In6P3As2Sb in P-4m2, at a pressure of 4 GPa by PBEsol => average volume per atom 26 Å^3/atom
MgCu2-type Pd2Ba by r2SCAN => average volume per atom 21 Å^3/atom
γ-VH2 by PET-OMat-S (machine-learned potential) => average volume per atom 6 Å^3/atom [experiment: volume = 6.49 Å³/atom (diffraction)]
beryllium zinc sulfide (BeZn3S4) in P3m1, -1% equibiaxial strain in (11-20) by PET-OMat-S (machine-learned potential) => average volume per atom 19 Å^3/atom
ordered Ge0.25Sn0.375Si0.375 in R3m, at a pressure of 2 GPa by PBE => average volume per atom 26 Å^3/atom
Pt2Al in P63/mmc by r2SCAN => average volume per atom 15 Å^3/atom
hafnium tungsten vanadium oxide (HfWV2O8) in Pmmm by PBEsol => average volume per atom 11 Å^3/atom
rocksalt TiC by PET-MAD-S 1.6 (machine-learned potential) => average volume per atom 10 Å^3/atom [experiment: volume = 10.13 Å³/atom (diffraction)]
monoclinic In2Ge2O7 by MACE-MPA-0+D3(BJ) (machine-learned potential) => average volume per atom 13 Å^3/atom [experiment: volume = 12.73 Å³/atom (300 K, diffraction)]
trigonal Te, +1.5% equibiaxial strain in (0001) by PBEsol+D3 => average volume per atom 32 Å^3/atom [experiment: unstrained Te (P3121): volume = 34.00 Å³/atom (diffraction)]
Al4TeSe2S in P3m1 by PBE+D3(BJ) => average volume per atom 25 Å^3/atom
Ga4PN3 in P-43m by LDA => average volume per atom 13 Å^3/atom
NbW2IrO8 in Cmmm by PBE => average volume per atom 12 Å^3/atom
SbTaAs2Cl2 in P3m1, at a pressure of 8 GPa by PBE+D3(BJ) => average volume per atom 19 Å^3/atom
aluminum antimonide (AlSb) in I-4m2 by r2SCAN => average volume per atom 23 Å^3/atom [experiment: AlSb (F-43m): volume = 28.86 Å³/atom (diffraction)]
lithium aluminum tin phosphide (LiAlSn2P4) in I-4, at a pressure of 3 GPa by PBE+D3(BJ) => average volume per atom 22 Å^3/atom
strontium hafnium tin sulfide (Sr2HfSnS6) in P-3m1, at a pressure of 4.5 GPa by PBEsol => average volume per atom 22 Å^3/atom
ordered TiSi0.5Ge0.5 in Pmma, +1.5% equibiaxial strain in (100) by PBEsol => average volume per atom 17 Å^3/atom
ZnSiN2 in P3m1 by PBE => average volume per atom 11 Å^3/atom
Ti3NbSi2Ge2 in Pmmm, -0.75% [001] uniaxial strain by LDA => average volume per atom 15 Å^3/atom
ordered Hf0.75Ti0.25O2 in Immm, +1.5% [100] uniaxial strain by PBEsol => average volume per atom 12 Å^3/atom
cadmium mercury beryllium sulfide (CdHgBe2S4) in P3m1, -1.5% [0001] uniaxial strain by PBE+rVV10L => average volume per atom 20 Å^3/atom
titanium tantalum niobium carbide (TiTa2NbC4) in Cmmm, +0.8% equibiaxial strain in (001) by PBE => average volume per atom 11 Å^3/atom
Au-Cd compound AuCd3 in Pm-3m by PBE => average volume per atom 20 Å^3/atom [experiment: AuCd3 (P63cm): volume = 20.38 Å³/atom (diffraction)]
magnesium lanthanum aluminum oxide (MgLaAlO4) in I4mm by MACE-MPA-0 (machine-learned potential) => average volume per atom 13 Å^3/atom
LaLuO3 in P3m1, +2% biaxial strain in the (0001) plane by r2SCAN => average volume per atom 15 Å^3/atom
CdSbAlS4 in I-4 by PBE => average volume per atom 26 Å^3/atom
Li-Al compound Li3Al2 in R-3m, +3% equibiaxial strain in (0001) by PBE => average volume per atom 17 Å^3/atom
La3Tl in Pm-3m, +1.5% biaxial strain in the (001) plane by PET-MAD-S 1.6 (machine-learned potential) => average volume per atom 33 Å^3/atom [experiment: unstrained La3Tl (Pm-3m): volume = 33.75 Å³/atom (diffraction)]
ordered HgS0.5Se0.5 in P-4m2 by PBE+D4 => average volume per atom 28 Å^3/atom
cesium gold bismuth bromide (Cs2AuBiBr6) in P4/mmm, at a pressure of 2 GPa by WC => average volume per atom 34 Å^3/atom
Ge5Si7 in Cm, -0.5% equibiaxial strain in (001) by MACE-MPA-0 (machine-learned potential) => average volume per atom 21 Å^3/atom